Computed values

crystal	symmetry	system	method	remark	result	experimental value
monoclinic zirconium tungsten carbide ZrWC	Pm	-	GGA-PBEsol	-	average volume per atom 13.1 Å³/atom	-
monoclinic vanadium cobalt palladium silicide VCo2PdSi2	P2_1/m	-	GGA-PBE	-	heat of formation -0.49 eV per atom	-
tetragonal intermetallic MnFePt6	P4/mmm	+1.5% biaxial strain in the (100) plane	GGA-PBEsol	-	average volume per atom 14.6 Å³/atom	-
orthorhombic YRe2SiC	Cmcm	+1% biaxial strain in the (001) plane	SevenNet-0 (machine-learned potential)	-	E_strain 1.930 meV/atom; average in-plane stress (tensile positive) 1.947 GPa	-
cubic intermetallic Be4MnZn	F-43m	-	PET-OMat-S (machine-learned potential)	-	heat of formation -0.08 eV per atom	-
ScFe2	Fd-3m	-	GGA-PBEsol	-	density of states within about 0.2 eV of the Fermi energy 0.716 states/eV per atom; spin polarisation of the electronic states near the Fermi level 16.92 %; largest on-site spin moment 1.560 μ_B	-
Ca2ZrTiO6	P4mm	-	SevenNet-0 (machine-learned potential)	-	frequency of the lowest Γ-point optical mode (negative values denote imaginary frequencies) 89.75 cm⁻¹	-
orthorhombic potassium scandium hafnium oxide KScHf2O6	Amm2	at 10 GPa	r2SCAN meta-GGA	-	maximum first-shell bond length around scandium 1.985 Å; (V − V0)/V0 -5.641 %	-
hexagonal ordered Zn0.25Mg0.75	P6_3/mmc	on the lattice of ZnPb3	DFT-LDA	-	density of states within about 0.2 eV of the Fermi energy 0.467 states/eV per atom	-
hexagonal ordered InGa0.5Al0.5O3	P-6m2	-1% biaxial strain in the (0001) plane	GGA-PBEsol	-	average volume per atom 11.3 Å³/atom	-
rhombohedral lead cadmium telluride PbCd3Te4	R3m	-	optB88-vdW	-	harmonic mean of the directional hole effective masses 0.550 mₑ	-
hexagonal ordered In0.5Ga0.5S	P-6m2	-	MACE-MPA-0+D3(BJ) (machine-learned potential)	-	average volume per atom 24.1 Å³/atom	-
cubic vanadium(IV) oxide (VO2)	Fm-3m	at 3 GPa	GGA-PBE	-	average volume per atom 8.8 Å³/atom	VO2 (P21/c) at ambient pressure: volume = 9.79 Å³/atom (diffraction)
monoclinic lanthanum vanadium sulfide LaVS4	P2/m	-	PET-OMat-S (machine-learned potential)	doubtful: it includes the strain energy of another functional's geometry	heat of formation -1.08 eV per atom	-
trigonal In3NPAs	P3m1	-	DFT-LDA	-	density of states within about 0.2 eV of the Fermi energy 0.123 states/eV per atom	-
cubic zinc iron sulfide ZnFe2S4	Fd-3m	-	RPBE	-	largest on-site spin moment 1.003 μ_B	-
chalcopyrite-type zinc silicon diphosphide	-	-	RPBE	-	harmonic mean of the directional hole effective masses 0.275 mₑ	hole mass = 0.4 m_e (300 K, Hall effect)
tetragonal silver indium diselenide (AgInSe2)	P4/nmm	+1.5% biaxial strain in the (001) plane	GGA-PBEsol	-	average volume per atom 22.1 Å³/atom	unstrained AgInSe2 (I-42d): volume = 27.27 Å³/atom (diffraction)
Mg2GaVP4	I-4	+2% biaxial strain in the (100) plane	HSE06 hybrid DFT	-	calculated direct gap Eg,dir 1.172 eV	-
orthorhombic ordered ZnSe0.2Te0.8	Imm2	+2.25% biaxial strain in the (001) plane	PET-OMat-S+D3(BJ) (machine-learned potential)	-	E_strain 4.765 meV/atom; average in-plane stress (tensile positive) 1.258 GPa	-
Sc3AlN4	Cmmm	-	PET-OMAD-S (machine-learned potential)	-	average volume per atom 10.5 Å³/atom	-
monoclinic WSeTe	Pm	+1% biaxial strain in the (001) plane	PBE+D3(BJ)	-	density of states within about 0.4 eV of the Fermi energy 0.309 states/eV per atom; E_strain 2.656 meV/atom; average in-plane stress (tensile positive) 1.655 GPa	-
rhombohedral lithium bismuthate (LiBiO3)	R3c	-	GGA-PBEsol	-	volumetric mass density 7.532 g cm⁻³; mean nearest-neighbour distance 2.027 Å; unit-cell parameter a 5.323 Å; c-axis lattice parameter 14.23 Å; mean distance between the bismuth site and the 6 closest atoms 2.126 Å	-
trigonal ordered In0.5Ga0.5P0.5Sb0.5	P3m1	-	GGA-PBE	-	heat of formation -0.08 eV per atom	-